* Hf3ZrCP3 in Amm2: PET-OMAD-S (machine-learned potential) Hill shear modulus 87.68 GPa, VRH-averaged elastic modulus E 221.9 GPa
* EuCd2Sb2 in P-3m1, at 6 GPa: PBE theoretical density 7.651 g cm⁻³, mean nearest-neighbor separation 2.899 Å, mean distance d<sub>avg</sub> of the 7 nearest atoms from the Cd site 3.057 Å
* TiSTe, nanosheet, fixed HfSTe cell: PBE calculated E<sub>g</sub>^dir 0.385 eV
* karrooite (MgTi<sub>2</sub>O<sub>5</sub>) in Cmcm, (100)-plane biaxial strain: +1%: PBE (remark: doubtful) conduction-band effective mass 1.82 mₑ
* Cu<sub>4</sub>In<sub>3</sub>GaO<sub>8</sub> in P-3m1, (0001)-plane biaxial strain: +1.5%: PBEsol calculated bandgap energy 0.3 eV
* LaNi<sub>2</sub> in P6/mmm: CHGNet 0.3.0 (machine-learned potential) lowest zone-centre optic mode frequency (negative when imaginary) 84.78 1/cm
* Ti2CSi in R-3m, +1.5% biaxial strain in the (10-10) plane: PBEsol ε<sub>⊥</sub> (normal to the (10-10) plane) -0.976 %
* Li<sub>2</sub>SbVO<sub>6</sub> in R-3: PBE conduction-band effective mass 1.20 mₑ
* CdGeSe2 in P4mm: rVV10 electronic DOS in a window of about ±0.2 eV centered on the Fermi energy 0.254 states/eV per atom, Fermi-surface average of v<sub>F</sub> 4.080 10⁵ m/s
* L10 PdZn in P4/mmm, -1.6% strain applied along the [001] axis: PBEsol a-axis length 2.870 Å, cell length c 3.318 Å, theoretical density 10.44 g cm⁻³, mean nearest-neighbor separation 2.621 Å, shortest Pd–neighbor distance in the first coordination shell 2.621 Å, largest Pd–ligand distance in the first coordination shell 2.870 Å; vs observed: unstrained PdZn (P4/mmm): a = 2.899, c = 3.346 Å (diffraction)
* PtIrGeSi in Pmn2<sub>1</sub>, +1% strain applied along the [010] axis: CHGNet 0.3.0 (machine-learned potential) mean atomic volume 16 Å3/atom
* ZrTiSi<sub>2</sub> in Pmn2<sub>1</sub>: PET-OMat-S (machine-learned potential) formation energy per atom -0.8 eV atom⁻¹
* CsCo<sub>2</sub>NbO<sub>6</sub> in Pmn2<sub>1</sub>: r2SCAN largest atomic spin magnetic moment 2.790 μB
* HAlO2 in Cmc21: r2SCAN+D3(BJ) (remark: doubtful: it includes the strain energy of another functional's geometry) formation energy per atom -2.6 eV atom⁻¹; vs observed: formation enthalpy -996.1 kJ/mol (calorimetry)
* In<sub>5</sub>GaP<sub>6</sub> in P31m: PBEsol conduction-band effective mass 0.06 mₑ
* CrMoC<sub>2</sub> in R-3m, (0001)-plane biaxial strain: +2%: PBE a-axis length 3.093 Å, cell length c 14.21 Å, theoretical density 7.275 g cm⁻³, mean nearest-neighbor separation 2.124 Å, shortest Mo–neighbor distance in the first coordination shell 2.182 Å, largest Mo–ligand distance in the first coordination shell 2.182 Å
* LiMg<sub>6</sub>CrO<sub>8</sub> in P4/mmm: PBE mean atomic volume 9 Å3/atom
* Sc<sub>2</sub>Se<sub>2</sub>Te, nanosheet: PBEsol (remark: doubtful) ionisation energy 5.4 eV
* ScTaGe<sub>4</sub> in F222, uniaxial strain ∥ [100]: +1.6%, transverse dimensions constant: PET-OMat-S (machine-learned potential) total energy per atom referenced to zero strain 2.861 meV/atom, uniaxial stress (tension positive) 3.227 GPa
* Pb<sub>2</sub>BiTaO<sub>6</sub> in R-3: r2SCAN hole effective mass m<sub>h</sub>* harmonically averaged over directions 0.497 mₑ
* Cs<sub>2</sub>Zn<sub>3</sub>ZrF<sub>12</sub> in R-3m, (0001)-plane biaxial strain: +1.2%: r2SCAN a-axis length 7.486 Å, theoretical density 4.187 g cm⁻³, mean nearest-neighbor separation 2.125 Å, shortest Zn–neighbor distance in the first coordination shell 1.990 Å, ε<sub>⊥</sub> (normal to the (0001) plane) -0.972 %
* Cs<sub>2</sub>PdBr<sub>4</sub> in P4/mmm: LDA calculated E<sub>g</sub>^dir 1.386 eV
* AgGaSSe, nanosheet, fixed InGaSSe cell: PBE lowest zone-centre optic mode frequency (negative when imaginary) 21.52 1/cm
* Al<sub>4</sub>PAs<sub>3</sub> in Pmm2, (001)-plane biaxial strain: +2.25%: RPBE mean atomic volume 24 Å3/atom
* Co<sub>3</sub>Pd in C2/m, (001)-plane biaxial strain: +0.75%: optB88-vdW net spin moment 1.3 Bohr magnetons per atom
* fcc Pt, external pressure of 6 GPa: SCAN electronic DOS in a window of about ±0.2 eV centered on the Fermi energy 1.553 states/eV per atom, Fermi-surface average of v<sub>F</sub> 4.787 10⁵ m/s
* Al<sub>2</sub>B<sub>4</sub>N<sub>5</sub>As in P3m1: PBE+D3(BJ) mean atomic volume 10 Å3/atom
* Ge<sub>3</sub>Si<sub>2</sub> in R3m, (0001)-plane biaxial strain: -0.8%: Tersoff (force field) total energy per atom referenced to zero strain 1.721 meV/atom, average in-plane normal stress (+ tensile, − compressive) -1.618 GPa
* LiFeNbO<sub>4</sub> in Imma: LDA mean atomic volume 11 Å3/atom
* La<sub>3</sub>Si<sub>2</sub> in P4/mbm, (110)-plane biaxial strain: -1%: PBE mean atomic volume 28 Å3/atom
* SnGe<sub>2</sub>SiO<sub>8</sub> in Imm2, external pressure of 4 GPa: MACE-MPA-0 (machine-learned potential) mean atomic volume 10 Å3/atom
* CoNi3GeSi3 in Pm: PBEsol shortest Ge–neighbor distance in the first coordination shell 2.311 Å, largest Ge–ligand distance in the first coordination shell 2.658 Å